DFT results

tetragonal NaAlSnS₄ [I-4]; HSE; computed least direct gap 3.59 eV
triclinic ordered NbI₂.₅Br₁.₅ [P1]; HSE; computed least direct gap 1.37 eV
monoclinic AgCuB₂S₄ [Pc]; HSEsol; computed least direct gap 3.62 eV; density 4.49 g/cm³
hexagonal LaHBr₂ [P6₃/mmc]; HSE; computed least direct gap 4.89 eV
tetragonal CeOCl [P4/nmm]; r²SCAN; computed least direct gap 0.69 eV; vs experiment: band gap = 3.05 eV (optical)
cubic NaCaSb [F-43m]; HSE; computed least direct gap 2.48 eV
orthorhombic SbSeI [Pnma]; HSE; computed least direct gap 1.98 eV
monoclinic Ca₂SbN₃ [C2/m]; HSE; computed least direct gap 2.32 eV
cubic Cs₂Ge₂O₅ [I2₁3]; r2SCAN+U; computed least direct gap 3.92 eV
Cs3GdBr2Cl4 [C2/c]; GGA-PBE; computed least direct gap 2.62 eV
monoclinic SrIrF₇ [C2/m]; r²SCAN; computed least direct gap 0.60 eV
monoclinic LuCuS₂ [P2₁/c]; HSE; computed least direct gap 2.38 eV